Simulation summary

TASK gives Hf1 Li1 N1 O1 in Pmmn, #59 (remark: doubtful) an orientationally averaged effective hole mass (harmonic average) of 0.417 mₑ.

DFT-PBEsol gives C1 N1 Na1 O1 in R3m, #160 an orientationally averaged effective hole mass (harmonic average) of 2.442 mₑ.

rVV10 predicts that C9H6AuClN3PS3 in P-1 (at 6 GPa) (remark: doubtful: the cell isn't fully relaxed) has an orientationally averaged effective hole mass (harmonic average) of 1.342 mₑ.

DFT-PBEsol predicts that Hf1 Li2 Na2 O2 S2 in C2/m, #12 has an orientationally averaged effective hole mass (harmonic average) of 0.632 mₑ.

HSE06+D3 predicts that C2BrNO in P-1 (on the lattice of C2ClNO) (remark: doubtful) has an orientationally averaged effective hole mass (harmonic average) of 3.404 mₑ.

DFT-r2SCAN predicts that ordered Ga0.4Al0.6N in Imm2, #44 (shear strain of +4.5% between the [001] and [100] directions) has an orientationally averaged effective hole mass (harmonic average) of 0.627 mₑ, an elastic strain energy of 12.33 meV per atom and a shear stress τ of 8.095 GPa.

MS0 predicts that Al1 Cu1 S1 Te1 in P1, #1 (remark: doubtful) has an orientationally averaged effective hole mass (harmonic average) of 0.635 mₑ.

SCAN predicts that KB2SbO6 in R-3 (remark: doubtful) has an orientationally averaged effective hole mass (harmonic average) of 3.102 mₑ.

OFR2 gives C1 I1 N1 in P4/nmm, #129 (remark: doubtful) an orientationally averaged effective hole mass (harmonic average) of 2.009 mₑ.

r²SCAN+D3(BJ) predicts that δ-gallium monoselenide in P6_3mc, #186 (shear strain of +4.5% between the [1-100] and [11-20] directions) has an orientationally averaged effective hole mass (harmonic average) of 0.307 mₑ, an elastic strain energy of 5.994 meV per atom and a shear stress τ of 1.736 GPa. In the lab, GaSe (P63mc) shows a hole mass of 2.16 m_e (film, 1 layer, in the basal plane, room-temperature ARPES).

DFT-PBEsol predicts that ordered Sc0.375Ga0.125Al0.5N in Cm, #8 (+2% biaxial strain parallel to (010), zero out-of-plane strain) (remark: doubtful) has an orientationally averaged effective hole mass (harmonic average) of 1.921 mₑ.

MGGAC predicts that GeIBr2 in C2/m (at 1 GPa) has an orientationally averaged effective hole mass (harmonic average) of 2.079 mₑ.

DFT-PBEsol predicts that NaCN in R3m (remark: doubtful) has an orientationally averaged effective hole mass (harmonic average) of 5.608 mₑ.

GLLB-SC gives ordered Cd0.625Mg0.375S0.875Te0.125 in Cm, #8 an orientationally averaged effective hole mass (harmonic average) of 0.601 mₑ.

SG4 predicts that Sr3Nb2O8 in R-3m has an orientationally averaged effective hole mass (harmonic average) of 2.189 mₑ.

DFT-PBEsol gives Sr2AuO2I in R-3m (remark: doubtful) an orientationally averaged effective hole mass (harmonic average) of 5.980 mₑ.